Simulation summary

PET-MAD-S 1.6 (machine-learned potential) gives Hf2TiGeC4 (space group P3m1) (remark: without LO-TO splitting) a highest optical phonon frequency at Γ of 743 cm-1.

PET-OMAD-S (machine-learned potential) predicts that AlAsO₄ (space group #63) (remark: without LO-TO splitting) has a highest optical phonon frequency at Γ of 908 cm-1.

PET-OMAD-S (machine-learned potential) gives HgTiHf (space group #129) (on the lattice of HfTiAg) (remark: without LO-TO splitting) a highest optical phonon frequency at Γ of 263 cm-1.

r²SCAN predicts that Pd2CuSn (space group I4/mmm) (-3% biaxial strain in the (010) plane) (remark: without LO-TO splitting) has a highest optical phonon frequency at Γ of 198 cm-1.

HSE predicts that WNb₃ (space group #223) (+1.12% shear strain between [001] and [110]) (remark: without LO-TO splitting) has a highest optical phonon frequency at Γ of 244 cm-1.

MACE-MPA-0 (machine-learned potential) gives PdNi₃ (space group #139) (remark: without LO-TO splitting) a highest optical phonon frequency at Γ of 239 cm-1.

GGA-PBEsol gives CsCl-type CoSi (space group Pm-3m) (+4.5% shear strain between [001] and [110]) (remark: without LO-TO splitting) a highest optical phonon frequency at Γ of 330 cm-1. Experiment gives unstrained CoSi (P213) a highest zone-centre phonon of 420 cm⁻¹ (single crystal, infrared reflectivity).

GGA-PBEsol gives Y2BiTe (space group R-3m) (remark: without LO-TO splitting) a highest optical phonon frequency at Γ of 167 cm-1.

r²SCAN predicts that Sn₂Sr₃O₇ (space group #65) (remark: without LO-TO splitting) has a highest optical phonon frequency at Γ of 791 cm-1.

PET-OMAD-S+D3(BJ) (machine-learned potential) gives YKSSe (space group #160) (remark: without LO-TO splitting) a highest optical phonon frequency at Γ of 265 cm-1.

PET-OMat-S (machine-learned potential) gives Ga₂BaTe₄ (space group #66) (remark: without LO-TO splitting) a highest optical phonon frequency at Γ of 223 cm-1.

GGA-PBEsol predicts that GaAu₂BaGe (space group #119) (remark: without LO-TO splitting) has a highest optical phonon frequency at Γ of 174 cm-1.

GGA-PBEsol predicts that BaCdPb (space group P63/mmc) (remark: without LO-TO splitting) has a highest optical phonon frequency at Γ of 128 cm-1.

vdW-DF2 gives CsScS2 (space group R-3m) (remark: without LO-TO splitting) a highest optical phonon frequency at Γ of 295 cm-1.

r2SCAN+rVV10 predicts that MoSe₂ (space group #166) (remark: without LO-TO splitting) has a highest optical phonon frequency at Γ of 303 cm-1. Experiment gives MoSe2 (bilayer, P63/mmc) a highest zone-centre phonon of 354 cm⁻¹ (few layers, 2 layers, 4 K, near-resonant Raman).

r²SCAN predicts that Pd₅CuTi₂ (space group #139) (-3.6% biaxial strain in the (001) plane) (remark: without LO-TO splitting) has a highest optical phonon frequency at Γ of 265 cm-1.